With HSEsol, we obtain for rhombohedral B$_{4}$C a lattice constant a of 5.599 Å and a lattice constant c of 12.010 Å. Measurements on B4C (R-3m) find a = 5.6, c = 12.1 Å.
With optB86b-vdW, we obtain for dolerophanite (Cu$_{2}$O$_{5}$S) a formation energy of -0.99 eV/atom. As measured, it has a formation enthalpy of -917 kJ/mol (powder, 298.15 K, HCl solution calorimetry).
With vdW-DF3-opt2, we obtain for rocksalt EuO an elastic constant C33 of 232 GPa, an elastic constant C44 of 56.3 GPa and an elastic constant C66 of 56.3 GPa. Experiment gives EuO (Fm-3m) a C44 of 54.2 GPa (78 K).
With B3LYP, we obtain for Ta$_{2}$Mn$_{3}$O$_{8}$ in No. 88 (remark: in its own antiferromagnetic order) a net magnetic moment of 0.00 μB/atom.
Calculations on L21 MnRu$_{2}$Si with HSEsol (remark: in its own antiferromagnetic order) yield a net magnetic moment of 0.00 μB/atom.
Calculations on wurtzite GaN in P63mc with vdW-DF-cx yield a bulk modulus of 184 GPa. Experiment gives it a bulk modulus of 210 GPa (hexagonal, Voigt average of measured single-crystal stiffnesses).
With HSEsol, we obtain for anti-CdCl2-type Y$_{2}$C a volume of 22.6 Å³/atom. In experiments on it, the volume is 22.71 Å³/atom (diffraction).
With PBE+D3, we obtain for pyrite FeS2 in Pa-3 an isotropic shear modulus of 148 GPa, an isotropic Young's modulus of 345 GPa, an isotropic Poisson's ratio of 0.164, an elastic constant C11 of 437 GPa, an elastic constant C12 of 38.4 GPa and an elastic constant C13 of 38.4 GPa. Experimentally, it has a shear modulus of 132.5 GPa (pyrite), a Young's modulus of 286.8 GPa (pyrite, 298 K, average value), a Poisson's ratio of 0.15 (pyrite), a C11 of 381.8 GPa (pyrite, single crystal, 298 K) and a C12 of 31 GPa (single crystal, ultrasonic).
Calculations on Li$_{2}$SiO$_{3}$ in No. 36 with PET-OMATPES (a learned potential that was trained on r²SCAN), at its own relaxed structure and not DFT's yield a volume of 9.7 Å³/atom. When Li2SiO3 (Cmc21) is measured, the volume is 9.83 Å³/atom (298 K, diffraction).
With MS2, we obtain for Ni$_{2}$YB$_{2}$C in No. 139 a formation energy of -0.45 eV/atom.
With hybrid DFT (HSE06), we obtain for D022 Al$_{3}$Ta in No. 139 a volume of 15.7 Å³/atom. In experiments on Al3Ta (I4/mmm), the volume is 15.75 Å³/atom (293 K, diffraction).
Calculations on Ru$_{3}$Ba$_{4}$O$_{10}$ in No. 64 with rev-vdW-DF2 yield a lattice constant a of 5.757 Å, a lattice constant b of 13.270 Å and a lattice constant c of 13.058 Å. Experimentally, it has a = 5.774 Å (single crystal, 300 K, single-crystal X-ray diffraction, on the paper's own axes).